First-principles data

According to r²SCAN, NbLuO₄ [I4₁/amd, #141] (remark: doubtful) has a mean distance from Nb to its 4 nearest neighbours of 1.842 Å.
At the GGA-PBEsol level, a neutral Cd-on-Be antisite defect in BeCd₃S₂Se₂ [Cmm2, #35] (pure-element reservoirs, 32-atom supercell) shows a formation energy of 0.57 eV.
At the HSE06@PBE level, the (110) surface of zinc-blende AlAs [F-43m] (22.3 Å film) shows a calculated band gap of 1.64 eV. Measurements on bulk AlAs (F-43m) find a band gap of 2.13 eV (indirect).
At the GGA-PBE level, a (001) surface slab of In (~13 Å thick, outermost In replaced by Sn) shows a work function of 3.93 eV.
According to PBE+D4, the (110) surface of SrH₂ [Fm3̄m, #225] (10.4 Å thick film) has a surface energy of 0.63 J/m².
At the HSE06@PBE level, a 2D sheet of orthorhombic GeS [Pnma, #62] (1 layer thick) shows an ionization energy of 5.43 eV. In experiments on GeS (orthorhombic layered, Pnma), the ionisation energy is 5.74 eV (XPS).
At the r²SCAN level, the (11-20) surface of TiS [P-6m2] (9.7 Å film) shows a density of states within about 0.2 eV of the Fermi level of 0.583 states/eV per atom.
At the GGA-PBEsol level, PbSiGe₂ [Pmm2, #25] shows a lattice constant a of 4.151 Å, a lattice constant b of 4.190 Å and a lattice constant c of 5.984 Å.
According to r²SCAN+D3(BJ)-ATM, TiSnS2Se2 [Pm] has a density of states at the Fermi level of 0.195 states/eV per atom.
At the GGA-PBEsol level, the (100) surface of Cu₂RhZr₃ [Cmmm, #65] (9.1 Å thick film) shows a work function of 3.78 eV.
At the r²SCAN level, the (100) surface of LaCoSi [P4/nmm] (8.0 Å film) shows a density of states within about 0.2 eV of the Fermi level of 0.464 states/eV per atom.
At the GGA-PBEsol level, Hf₂GeSiO₈ [Pm, #6] shows a lattice constant a of 4.530 Å, a lattice constant b of 3.033 Å, a lattice constant c of 9.197 Å, a density of 7.697 g/cm³, a mean distance to the nearest neighbour of 1.901 Å and a β of the conventional cell of 90.50 °.
At the PBE+D3(BJ) level, P substituting for S (2-fold site) in Sb2S3 [Pnma] (8.33% P) shows a lattice constant a of 11.29 Å, a lattice constant b of 3.835 Å, a lattice constant c of 10.70 Å, a mean distance from the doped site to its 2 nearest neighbours of 2.605 Å and a change in volume per atom of -1.125 %.
At the GGA-PBE level, a neutral Sb vacancy (site 1 of 2) in Ga2AsSb [R3m] (32-atom cell) shows a density of states within about 0.4 eV of the Fermi level of 0.131 states/eV per atom.
At the DFT-LDA level, the (112̄0) surface of Si₃C [R3m, #160] (4.9 Å thick film) shows a calculated band gap of 0.00 eV.
At the r²SCAN+rVV10 level, a 2D sheet of BiSn₂Sb₃Te₈ [Pm, #6] (2 monolayers) shows an electron affinity of 4.28 eV.